Simulation summary

At the rev-vdW-DF2 level, NbAl (space group P21/m) shows an average DOS within approximately ±0.2 eV of the Fermi level of 0.569 states/eV per atom and a mean carrier speed at the Fermi energy of 3.930 10⁵ m/s.

At the r2SCAN+rVV10 level, NbFe4Pd (space group F-43m) shows a magnetization M of 1.50 Bohr magnetons per atom.

According to DFT (LDA), CaSn2Sb (space group P4/mmm) (-4.5% biaxial strain in the (001) plane, other dimensions held) has a lowest zone-center optical phonon frequency (negative if imaginary) of 74.71 cm⁻¹.

At the DFT-PBEsol level, BeHgZn2S4 (space group R3m) (+1.5% uniaxial strain along [1-100], other dimensions held) (remark: without LO-TO splitting) shows a top zone-centre optical mode of 585 cm⁻¹.

At the DFT-PBEsol level, KLaSrF6 (space group P3) shows a lowest zone-center optical phonon frequency (negative if imaginary) of 15.82 cm⁻¹, an ε<sub>∞</sub> (isotropic average) of 2.506, an orientationally averaged refractive index in the long-wavelength limit of 1.583 and a signed birefringence (n<sub>ε</sub> − n<sub>ω</sub>) of 0.023.

According to DFT-PBEsol, ClI<sub>5</sub>In<sub>2</sub>KY (space group P1) has a lowest zone-center optical phonon frequency (negative if imaginary) of 29.49 cm⁻¹.

At the r2SCANh level, AlBP<sub>2</sub> (space group R3m) (-1% strain applied along the [0001] axis) shows a computed energy gap of 1.42 eV.

According to DFT-PBEsol, CuAgIn2Se2Te2 (space group P1) has a formation energy from the elements of -0.29 eV/atom.

According to PET-MAD-S 1.6 (machine-learned potential), AlAs<sub>4</sub>In<sub>4</sub>Sb (space group R3m) has a formation energy from the elements of -0.36 eV/atom.

According to DFT-PBEsol, Fe2Co3Pd (space group P4mm) has a magnetization M of 1.80 Bohr magnetons per atom.

According to DFT (LDA), CLaSi<sub>2</sub>Ti<sub>2</sub> (space group P4/mmm) has a computed energy gap of 0.00 eV.

According to AM05, Al<sub>3</sub>AsInP<sub>2</sub>Sb (space group Cm) has a hole conductivity effective mass (directional harmonic mean) of 0.406 m0 and a max. Γ phonon freq. (computed cell) of 386.4 cm⁻¹.

According to r2SCAN+SOC, Ga7NP6 (space group R3m) (remark: doubtful: it includes the strain energy of another functional's geometry) has a formation energy from the elements of -0.42 eV/atom.

At the DFT-HSE06 level, Ti2CoRuPt2Al2 (space group C222) shows a computed energy gap of 0.00 eV.

According to EAM (force field), Co4CuAgAl2 (space group Cmmm) has a Voigt–Reuss–Hill shear modulus of 39.74 GPa, an isotropic Young's modulus in the Voigt–Reuss–Hill (VRH) scheme of 106.9 GPa, a max. Γ phonon freq. (computed cell) of 325.2 cm⁻¹, a polycrystalline Poisson's ratio ν (Hill average) of 0.345, a v<sub>L</sub> (polycrystal) of 4.872 km/s and a polycrystalline transverse sound velocity of 2.369 km/s.

According to rVV10, HfPtSe<sub>6</sub>Zr (space group P3m1) ([11-20], [1-100] shear strain component = +2.25%) (remark: without LO-TO splitting) has a top zone-centre optical mode of 246 cm⁻¹.

At the DFT-r2SCAN level, Ba<sub>2</sub>NbO<sub>6</sub>Rh (space group Fm-3m) shows a density of 7.079 g/cm3, an average nearest-neighbour interatomic distance of 2.173 Å, a lattice parameter a of 8.100 Å and a mean distance d<sub>avg</sub> of the 6 nearest atoms from the Nb site of 1.992 Å.

At the DFT (LDA) level, Bi<sub>4</sub>Br<sub>2</sub>ClISe<sub>4</sub> (space group Cm) shows an electron effective mass m* of 0.25 m0.

At the MACE-MPA-0 (machine-learned potential) level, Sr2CaPbTe4 (space group P2/m) (+0.5% uniaxial strain along [001]) shows a strain energy of 0.135 meV atom⁻¹ and a uniaxial stress (tension positive) of 0.243 GPa.

According to PET-OMat-S (machine-learned potential), Al3PAsSb (space group P3m1) (+1.6% biaxial strain in the (11-20) plane) has a V/N of 25.2 Å^3/atom.

As measured, unstrained SnS (alpha-SnS, orthorhombic Pnma) has a smallest direct gap of 1.39 eV (single crystal, 27 K, spectroscopic ellipsometry). According to v2-sregTM, herzenbergite (tin monosulfide) (biaxial ε<sub>∥</sub> = +3%, (100) plane) (remark: doubtful: the result may owe much to the strain of another method's geometry) has a computed smallest direct gap of 1.412 eV.

According to PBEsol+DMFT, AlNbV (space group Imma) has a highest long-lived on-site d-electron moment in the paramagnetic (PM) phase of 0.276 Bohr magnetons, a max. d-shell μ<sub>inst</sub> of 1.913 Bohr magnetons and a quasiparticle mass renormalization of 1.228.

At the B3LYP+SOC level, HgZn3Te4 (space group P-43m) shows a V/N of 32.1 Å^3/atom.

At the DFT (LDA) level, scandium(III) selenide (space group R-3m) (remark: without LO-TO splitting) shows a top zone-centre optical mode of 295 cm⁻¹.